{"formula": "MgPb2I6", "sg": "No. 12", "case": "+3% uniaxial strain along [010]", "xc": "rVV10", "lowest optical phonon at the zone centre (negative if imaginary) [cm⁻¹]": 13.56}
{"formula": "Al2Se3", "sg": "Cc", "case": "-2% biaxial strain in the (001) plane", "xc": "DFT-HSE06", "volume [Å³ per atom]": 25, "lab value": "unstrained Al2Se3 (Cc): volume 24.63 Å³/atom (diffraction)"}
{"formula": "SiSe2", "sg": "No. 164", "xc": "r2SCAN+D3(BJ)", "volume [Å³ per atom]": 21, "lab value": "SiSe2 (Ibam): volume 28.25 Å³/atom (diffraction)"}
{"formula": "Ca2RhCuGa", "sg": "No. 44", "xc": "DFT-HSE06", "volume [Å³ per atom]": 21}
{"formula": "In6P3SbAs2", "sg": "No. 8", "xc": "TASK", "hole mass (harmonic mean over directions) [m_e]": 0.170}
{"formula": "ZrRh2Li", "sg": "P4/mmm", "xc": "PET-OMat-S (machine-learned potential)", "bulk modulus [GPa]": 138}
{"formula": "InAl2N3", "sg": "No. 164", "case": "+1.6% uniaxial strain along [11-20]", "xc": "DFT-r2SCAN", "lattice constant a [Å]": 3.002, "lattice constant c [Å]": 7.444, "density [g/cm³]": 5.965, "mean distance to the nearest neighbour [Å]": 2.078, "shortest distance from In to its first shell of neighbours [Å]": 2.260, "longest distance from In to its first shell of neighbours [Å]": 2.279}
{"formula": "Mg2TeO5", "sg": "No. 63", "xc": "DFT-PBEsol", "remark": "doubtful: two programs disagree under PBEsol", "lowest optical phonon at the zone centre (negative if imaginary) [cm⁻¹]": 91.85}
{"formula": "Al5AsSb4", "sg": "No. 82", "xc": "GW (G0W0@HSE06)", "calculated smallest direct gap [eV]": 2.336}
{"formula": "CaFeRuGe2", "sg": "I-4m2", "xc": "DFT-HSE06", "transverse speed of sound in a polycrystal [km/s]": 3.087, "elastic Debye temperature [K]": 393.3}
{"formula": "GaAl5P5As", "sg": "No. 8", "xc": "WC", "remark": "doubtful: it includes the strain energy of another functional's geometry", "formation energy [eV per atom]": -0.5}
{"formula": "NaLaYAg", "sg": "No. 99", "xc": "WC", "remark": "doubtful", "mean Fermi velocity [10⁵ m/s]": 2.598}
{"formula": "MgCdSnSe3", "sg": "No. 8", "xc": "DFT-HSE06", "calculated band gap [eV]": 0.6}
{"formula": "Cd3SbBr2Cl", "sg": "No. 6", "xc": "DFT-HSE06", "remark": "doubtful: two programs disagree under PBEsol", "lattice constant c [Å]": 7.688}
{"formula": "Na3CdH5", "sg": "No. 140", "xc": "DFT-r2SCAN", "lowest optical phonon at the zone centre (negative if imaginary) [cm⁻¹]": -183.8, "mean electronic relative permittivity": 3.354, "long-wavelength refractive index (mean over directions)": 1.831, "birefringence (extraordinary less ordinary index)": 0.021}
{"formula": "Cd4SnSSe4", "sg": "No. 160", "case": "on the lattice of Pb4SnSSe4", "xc": "DFT-PBEsol", "remark": "without LO-TO splitting", "highest zone-center phonon frequency [cm⁻¹]": 200}
{"formula": "CuBC4N4", "sg": "No. 215", "xc": "PET-OMAD-S (machine-learned potential)", "volume [Å³ per atom]": 15}
{"formula": "Rb2LaYTe4", "sg": "P2/m", "xc": "r2SCAN+D3(BJ)-ATM", "static dielectric constant": 11}
{"formula": "Nb5Co", "sg": "No. 10", "xc": "DFT-HSE06", "density of states within about 0.4 eV of the Fermi level [states/eV per atom]": 0.719}
{"formula": "Zn2SSe", "sg": "No. 122", "xc": "DFT (LDA)", "formation energy [eV per atom]": -0.8}
{"formula": "L12 Pt3In", "sg": "Pm-3m", "xc": "HISS", "remark": "without LO-TO splitting", "highest zone-center phonon frequency [cm⁻¹]": 191}
{"formula": "GeSnSSe", "sg": "No. 8", "xc": "DFT-r2SCAN", "remark": "doubtful: it relaxed to a cell whose proportions differ from the given one's by over 8%", "hole mass (harmonic mean over directions) [m_e]": 0.745, "shear modulus (Hill average) [GPa]": 13.73, "Young's modulus (Hill average) [GPa]": 33.88, "Poisson's ratio (Hill average)": 0.234, "longitudinal speed of sound in a polycrystal [km/s]": 2.840}
{"formula": "K2PtS2", "sg": "No. 36", "case": "at 1 GPa", "xc": "DFT-HSE06", "calculated smallest direct gap [eV]": 2.945}
{"formula": "Yb3LuCo8", "sg": "No. 115", "xc": "PBEsol+SOC", "remark": "4f moments left out", "net magnetic moment [μB per atom]": 0.8}
{"formula": "In2BP3", "sg": "No. 119", "xc": "DFT-PBEsol", "lowest optical phonon at the zone centre (negative if imaginary) [cm⁻¹]": 51.81, "mean lattice thermal conductivity at 300 K [W/(m K)]": 11.40, "lattice thermal conductivity across the c axis at 300 K [W/(m K)]": 13.19, "mean lattice thermal conductivity at 300 K with a single isotope of each element [W/(m K)]": 11.45}
{"formula": "D022 VNi3", "case": "-1.5% biaxial strain in the (001) plane", "xc": "DFT-HSE06", "density of states within about 0.2 eV of the Fermi level [states/eV per atom]": 0.366, "mean Fermi velocity [10⁵ m/s]": 4.492, "energy relative to the unstrained cell [meV/atom]": 5.585, "mean in-plane stress, positive in tension [GPa]": -5.756}
{"formula": "HgO", "sg": "No. 186", "xc": "PET-OMat-S (machine-learned potential)", "remark": "without LO-TO splitting", "highest zone-center phonon frequency [cm⁻¹]": 370}
{"formula": "K2Li2Cd2Se3S", "sg": "C2", "xc": "HISS+SOC", "calculated smallest direct gap [eV]": 2.814}
{"formula": "Ruddlesden-Popper Ba2SnO4", "xc": "DFT-PBEsol", "mean lattice thermal conductivity at 300 K [W/(m K)]": 4.420, "lattice thermal conductivity across the c axis at 300 K [W/(m K)]": 4.720, "lattice thermal conductivity along the c axis at 300 K [W/(m K)]": 3.821, "mean lattice thermal conductivity at 300 K with a single isotope of each element [W/(m K)]": 4.438}
{"formula": "Ag2AuIn", "sg": "No. 216", "xc": "PBEsol+D3", "density of states within about 0.2 eV of the Fermi level [states/eV per atom]": 0.274}
{"formula": "L12 MnPd3", "sg": "No. 221", "xc": "revTPSS", "volume [Å³ per atom]": 14, "lab value": "MnPd3 (I4/mmm): volume 14.83 Å³/atom (diffraction)"}
{"formula": "Ta2Ti3Ir", "sg": "No. 166", "xc": "HISS", "density of states within about 0.4 eV of the Fermi level [states/eV per atom]": 0.459}